Formula  Space group  System  measured  Functional  Remark  Result
YScTaNbO8  P2  -1.2% uniaxial strain along [001]  -  LAK  -  average electron effective mass 2.16 m₀
ordered Ba$_{0.5}$Sr$_{0.5}$RuO$_3$  Amm2  [100] axis strained uniaxially by +1.6%  -  SevenNet-l3i5 (machine-learned potential)  -  energy difference ΔE with respect to the unstrained lattice 1.299 meV per atom; uniaxial normal stress (compression negative) 1.958 GPa
Hf$_3$Ti$_2$Ga$_3$  P6$_3$/mcm  (0001) in-plane biaxial strain of +1.2%  -  r2SCAN  doubtful: the average over energy may be far from the value at the Fermi level itself, and can even change the other way  density of electronic states g(E) within roughly 0.4 eV on either side of the Fermi level 0.816 states/eV per atom
Li$_2$NiAlO$_4$  C2/m  (001) in-plane biaxial strain of -0.75%  -  PBE  -  density of electronic states g(E) within roughly 0.2 eV on either side of the Fermi level 0.266 states/eV per atom; electron spin polarization in an energy window around E$_F$ 100 %; highest spin moment of any atom 0.775 μB
SrPbTi$_2$O$_6$  Pmm2  under 16 GPa  -  PET-MAD-S 1.6 (machine-learned potential)  -  V/N 11.2 Å³ per atom
ordered ZnZr$_{0.5}$Ti$_{0.5}$O$_3$  C2/m  -  -  PBE0  -  calculated energy band gap 4.60 eV
Sb  P6$_3$/mmc  -  -  r2SCAN+D3(BJ)  -  density of electronic states g(E) within roughly 0.4 eV on either side of the Fermi level 0.617 states/eV per atom
hcp Ag  P6$_3$/mmc  (0001) in-plane biaxial strain of -1.2%  unstrained Ag (P63/mmc): volume 17.81 Å³/atom (diffraction)  PBE+D3(BJ)  -  V/N 16.7 Å³ per atom
C  Fd-3m  at 3 GPa  C (Fd-3m) at ambient pressure: smallest direct gap 7.3 eV (ultraviolet reflectance with Kramers-Kronig analysis)  HSE06@PBE  -  calculated lowest direct bandgap 6.947 eV
CsCu$_2$Br$_3$  Cmcm  [010] axis strained uniaxially by -0.5%  unstrained CsCu2Br3 (Cmcm): optical gap 3.89 eV (powder, photoluminescence excitation peak at room temperature)  GLLB-SC  -  calculated energy band gap 3.67 eV
Ga2PAs  Pmn21  -  -  PBEsol  without LO-TO splitting  maximum zone-center phonon frequency (no LO-TO splitting) 364 cm^-1
NbTi$_3$O$_8$  Immm  (001) in-plane biaxial strain of -1%  -  PET-OMat-S (machine-learned potential)  -  energy difference ΔE with respect to the unstrained lattice 3.730 meV per atom; average in-plane normal stress (+ tensile, − compressive) -5.589 GPa
ordered In$_{0.5}$Al$_{0.25}$Ga$_{0.25}$P$_{0.75}$As$_{0.25}$  Pmm2  under 3 GPa  -  r2SCAN  -  low-frequency dielectric constant 11.5
FeCo$_3$S$_8$  R$\bar{3}$  -  -  LDA (VWN)  -  density of electronic states g(E) within roughly 0.4 eV on either side of the Fermi level 0.616 states/eV per atom; electron spin polarization in an energy window around E$_F$ 18.35 %; highest spin moment of any atom 0.469 μB
AlB2-type HfB$_2$  -  -  -  r2SCAN  -  lowest optical phonon frequency at Γ (imaginary shown as negative) 447.5 cm^-1
Ga$_3$P$_2$As  P3m1  -  -  PET-OMAD-S (machine-learned potential)  -  V/N 20.9 Å³ per atom